Calculated properties

Crystal	Space group	Case	lab value	Functional	Remark	Result
BaCrSb2 (barium chromium antimonide)	I4/mmm, tetragonal	+2.4% strain along the [100] axis, no transverse cell relaxation	-	PBE	-	magnetization M 0.00 Bohr magnetons per atom
TiWCo4 intermetallic	F-43m, cubic	-	-	SCAN	doubtful	cell volume per atom 12.1 A^3/atom
GaAl5P6 (gallium aluminum phosphide)	Cm, monoclinic	under uniaxial strain of -0.8% in the [010] direction	-	LDA	doubtful	electron effective mass m* 0.33 m0
ordered BaZr0.5Ti0.5O3	P4/mmm, tetragonal	at a pressure of 16 GPa	-	rigid-ion Morse (force field)	-	cell volume per atom 12.7 A^3/atom
Sc5InN6 (scandium indium nitride)	P2/m, monoclinic	-	-	PET-MAD-S 1.6 (machine-learned potential)	-	lowest ω_opt(Γ) (< 0 if imaginary) 136.0 cm^-1
gallium(II) sulfide	P-6m2, hexagonal	in the unit cell of GaSe	-	PBE+D3	-	reciprocal of the direction-averaged inverse hole effective mass 0.668 m0
Co3NiSi8 (cobalt nickel silicide)	R-3m, rhombohedral	under uniaxial strain of -1% in the [1-100] direction	-	PET-OMAD-S (machine-learned potential)	-	E(ε) − E(0) 0.899 meV per atom; uniaxial stress σ (positive in tension) -2.255 GPa
CHfSiV	R3m, rhombohedral	-	-	PET-OMat-S (machine-learned potential)	-	cell volume per atom 13.6 A^3/atom
Mg2TlIn	F-43m	-	-	PBE	-	heat of formation 0.04 eV per atom
CoGePt3Si3	Pm, monoclinic	-1% isotropic strain within the (010) plane	-	PBEsol	-	density of states within about 0.2 eV of the Fermi energy 0.289 states/eV per atom
Fe2RuCd	Fm-3m	-	-	SevenNet-l3i5 (machine-learned potential)	-	cell volume per atom 14.7 A^3/atom
ordered Fe2Ga0.5Al0.5B2	Cmmm, orthorhombic	-	-	WC	doubtful: it includes the strain energy of another functional's geometry	heat of formation -0.35 eV per atom
C4SiTi3	P-43m, cubic	-	-	SevenNet-l3i5 (machine-learned potential)	-	cell volume per atom 12.6 A^3/atom
HfTiO4	P21/m	-	HfTiO4 (orthorhombic alpha-PbO2 type, disordered, Pbcn): formation enthalpy = -2034 kJ/mol (powder, 298 K, oxide-melt solution calorimetry with tabulated oxide enthalpies)	PBEsol	-	heat of formation -3.37 eV per atom
scandium phosphate	I-4, tetragonal	+0.8% isotropic strain within the (001) plane	-	HSEsol	-	computed min. direct gap 6.778 eV
NiZnSb	F-43m	+1.5% uniaxial strain along [111], other dimensions held	-	rev-vdW-DF2	-	computed band gap 0.00 eV